{"formula": "Zn4S2SeTe", "sg": "Pm", "case": "-2.4% biaxial strain in the (001) plane", "xc": "evGW0@r2SCAN", "computed direct gap Eg,dir [eV]": 1.981}
{"formula": "SiGeC2", "sg": "P3m1", "case": "at 8 GPa", "xc": "HSE06 hybrid DFT", "computed direct gap Eg,dir [eV]": 4.300, "harmonic average of the effective mass of holes over crystal directions [m_0]": 0.564}
{"formula": "C6H6N2O4S", "sg": "Cc", "xc": "r2SCAN+D3(BJ)", "computed direct gap Eg,dir [eV]": 2.922}
{"formula": "CdSiO3", "sg": "P21/c", "case": "+2% uniaxial strain along [010]", "xc": "HSE06 hybrid DFT", "computed direct gap Eg,dir [eV]": 4.462, "experimental value": "unstrained CdSiO3 (P21/c): band gap = 5.1 eV (powder, 10 K, synchrotron UV-VUV luminescence excitation edge)"}
{"formula": "ZnAg₂SiSSe₃", "sg": "Cm, monoclinic", "case": "+1.2% biaxial strain in the (001) plane", "xc": "LAK", "computed direct gap Eg,dir [eV]": 1.588}
{"formula": "CoNaCs₂C₆N₆", "sg": "Fm3̄m, cubic", "xc": "DD-r2SCANH", "computed direct gap Eg,dir [eV]": 9.937}
{"formula": "GaSiO₃", "sg": "P3̄1m, trigonal", "xc": "DFT (PBEsol)", "computed direct gap Eg,dir [eV]": 3.747}
{"formula": "PbZrO3", "sg": "P4mm", "case": "on the lattice of PbSnO3", "xc": "r2SCAN meta-GGA", "remark": "doubtful", "computed direct gap Eg,dir [eV]": 2.923}
{"formula": "BiCd₂PSe₆", "sg": "Cmc2₁, orthorhombic", "xc": "HSE06 hybrid DFT", "computed direct gap Eg,dir [eV]": 1.512}
{"formula": "Tl2HfBr5I", "sg": "I4mm", "xc": "HSE06 hybrid DFT", "computed direct gap Eg,dir [eV]": 3.693, "optical transition energy (median) [eV]": 7.002}
{"formula": "Al₄CN₂Se", "sg": "I4̄2m, tetragonal", "xc": "HSE06 hybrid DFT", "computed direct gap Eg,dir [eV]": 1.370, "Hill shear modulus [GPa]": 93.83, "Hill Young's modulus EH [GPa]": 233.3, "elastic stiffness c11 [GPa]": 244.8, "elastic stiffness c12 [GPa]": 107.4, "elastic stiffness c13 [GPa]": 115.0}
{"formula": "PtSn₂S₃Se₃", "sg": "P3m1, trigonal", "xc": "SCAN0", "computed direct gap Eg,dir [eV]": 2.805}
{"formula": "IGZO", "sg": "R3m, rhombohedral", "case": "-1.5% biaxial strain in the (11-20) plane", "xc": "BLYP", "computed direct gap Eg,dir [eV]": 1.070, "experimental value": "unstrained InGaZnO4 (R-3m): band gap = 3.5 eV (single crystal)"}
{"formula": "SnSr₃F₂", "sg": "Cmcm, orthorhombic", "case": "at 1 GPa", "xc": "revTPSS", "computed direct gap Eg,dir [eV]": 1.084}
{"formula": "Sc2S3", "sg": "Fddd", "xc": "DD-r2SCANH", "computed direct gap Eg,dir [eV]": 2.292, "experimental value": "band gap = 2.8 eV"}
{"formula": "KPb2F5", "sg": "I4/mmm", "xc": "HSE06 hybrid DFT", "computed direct gap Eg,dir [eV]": 5.068}
{"formula": "In₃ScSe₄Te₂", "sg": "Cm, monoclinic", "case": "on the lattice of ScSb3Se4Te2", "xc": "HSE06+D3(BJ)", "computed direct gap Eg,dir [eV]": 0.624}
{"formula": "InGa3Al4N8", "sg": "P3m1", "case": "at 12 GPa", "xc": "DFT-LDA", "computed direct gap Eg,dir [eV]": 1.579}
{"formula": "ordered Ga₀.₂₅Al₀.₇₅P", "sg": "Amm2, orthorhombic", "xc": "evGW@r2SCAN", "computed direct gap Eg,dir [eV]": 2.560}
{"formula": "bismuthinite (bismuth sulfide)", "case": "-3% uniaxial strain along [001], other dimensions held", "xc": "HSE06+D3(BJ)", "computed direct gap Eg,dir [eV]": 1.940, "experimental value": "Bi2S3 (Pnma): smallest direct gap = 1.7 eV (electrodeposited film)"}
{"formula": "Cu₂BeGeS₄", "sg": "I4̄, tetragonal", "case": "-1.5% biaxial strain in the (001) plane", "xc": "evGW@r2SCAN", "computed direct gap Eg,dir [eV]": 2.570, "optical transition energy (median) [eV]": 6.821}
{"formula": "Y2SiCrO8", "sg": "I-4", "xc": "RS-DDH", "computed direct gap Eg,dir [eV]": 2.589}
{"formula": "C4H5N3O5", "sg": "P-1", "case": "-3.6% biaxial strain in the (001) plane, other dimensions held", "xc": "HSE06+D3(BJ)", "computed direct gap Eg,dir [eV]": 3.855}
{"formula": "BaTiO3", "sg": "Amm2", "xc": "mTASK", "computed direct gap Eg,dir [eV]": 3.890, "experimental value": "BaTiO3 (tetragonal, P4mm): smallest direct gap = 3.05 eV (single crystal, 298 K, from k^2 extrapolation, optical absorption edge)"}